{"compound": "AgGa", "space_group": "Pm-3m", "method": "rev-vdW-DF2", "volume [Å³ per atom]": 17.6, "experimental value": "volume 15.94 Å³/atom (diffraction)"}